TiMo₂S₅Se, substitutional arsenic on the sulfur site (site 1 of 5) in a sheet, site fraction 1/15 / DFT (r2SCAN) / a-axis lattice constant 3.257 Å / lattice parameter b 16.99 Å / vertical distance between the top and bottom atoms 3.359 Å / ⟨d_NN⟩ (dopant site, 3-fold coordination) 2.551 Å / per-atom area change ΔA/A_0 0.200 %
SrCeN2 (space group R-3m) / DFT (r2SCAN) / a-axis lattice constant 3.638 Å / c lattice constant 17.95 Å / ρ 6.194 g cm⁻³ / ⟨d_NN⟩ 2.513 Å / minimum atomic pair distance r_min 2.439 Å [experimental value: a = 3.622, c = 17.958 Å (diffraction)]
Fe₅RhPt₂ (space group I4/mmm), substitutional manganese on the rhodium site, site fraction 1/4 / DFT (PBEsol) / a-axis lattice constant 5.248 Å / c lattice constant 7.365 Å / ⟨d_NN⟩ (dopant site, 12-fold coordination) 2.626 Å / relative variation of the volume per atom -0.200 %
β-Ga₂Se₃ (space group Cc), substitutional iridium on the gallium site (site 1 of 2), site fraction 1/12 / hybrid DFT (HSE06) / a-axis lattice constant 6.758 Å / lattice parameter b 11.75 Å / c lattice constant 6.644 Å / ⟨d_NN⟩ (dopant site, 4-fold coordination) 2.393 Å / relative variation of the volume per atom -1.214 %
Li₂HfCl₆, substitutional sulfur on the chlorine site in a sheet, site fraction 1/24 / hybrid DFT (HSE06) / a-axis lattice constant 6.372 Å / vertical distance between the top and bottom atoms 3.035 Å / ⟨d_NN⟩ (dopant site, 3-fold coordination) 2.724 Å / per-atom area change ΔA/A_0 0.159 %
LiTl₂FeF₆ (space group Fm3̄m) / hybrid DFT (HSE06) / a-axis lattice constant 8.345 Å [experimental value: a = 8.329 Å (cubic elpasolite, high-pressure form)]
Fe₉PtPdNi (space group Amm2) / DFT (PBEsol) / a-axis lattice constant 3.642 Å / lattice parameter b 5.124 Å / c lattice constant 15.36 Å
GeSi₁₁ (space group R3) / DFT (r2SCAN) / a-axis lattice constant 6.657 Å / c lattice constant 19.08 Å
L21 MnCo₂Si, substitutional germanium on the manganese site, site fraction 1/8 / DFT (r2SCAN) / a-axis lattice constant 5.593 Å / ⟨d_NN⟩ (dopant site, 8-fold coordination) 2.393 Å / relative variation of the volume per atom 0.469 %
MgO (space group Fm3̄m), substitutional gold on the magnesium site, site fraction 1/16 / DFT (r2SCAN) / a-axis lattice constant 4.248 Å / ⟨d_NN⟩ (dopant site, 6-fold coordination) 2.264 Å / relative variation of the volume per atom 3.827 %
FeRhPd (space group P4/nmm) / DFT (PBEsol) / a-axis lattice constant 2.685 Å / c lattice constant 11.02 Å / ρ 11.09 g cm⁻³ / ⟨d_NN⟩ 2.586 Å / minimum atomic pair distance r_min 2.575 Å
PdRhAg (space group P2/m) / DFT (r2SCAN) / a-axis lattice constant 4.795 Å / lattice parameter b 2.761 Å / c lattice constant 6.896 Å / ρ 11.54 g cm⁻³ / ⟨d_NN⟩ 2.684 Å / mean nearest-neighbour (NN) distance of palladium for a coordination number of 12 2.767 Å
CuPtNi₂Al₄ (space group C2/m) / DFT (r2SCAN) (remark: doubtful: the k-mesh, or the interpolation on it, may be too coarse) / a-axis lattice constant 7.207 Å / lattice parameter b 4.153 Å / c lattice constant 7.217 Å
Cd₄HgS₃Se₂ (space group Imm2) / hybrid DFT (HSE06) / a-axis lattice constant 4.242 Å / lattice parameter b 21.23 Å / c lattice constant 5.993 Å / ρ 5.564 g cm⁻³ / ⟨d_NN⟩ 2.574 Å / minimum atomic pair distance r_min 2.548 Å
SrPtIn (space group P31m), Pb substituting for In, 1 in 9 / DFT (r2SCAN) / a-axis lattice constant 7.702 Å / c lattice constant 4.305 Å / ⟨d_NN⟩ (dopant site, 12-fold coordination) 3.277 Å / relative variation of the volume per atom 0.524 %
InSbSe₃ (space group Pnma) / DFT (PBEsol) / a-axis lattice constant 9.740 Å / lattice parameter b 4.011 Å / c lattice constant 13.55 Å / ρ 5.939 g cm⁻³ / ⟨d_NN⟩ 2.677 Å / minimum atomic pair distance r_min 2.663 Å [experimental value: a = 9.43 Å (on the paper's own axes); InSbSe3 (α, orthorhombic): density 6.07 g/cm³]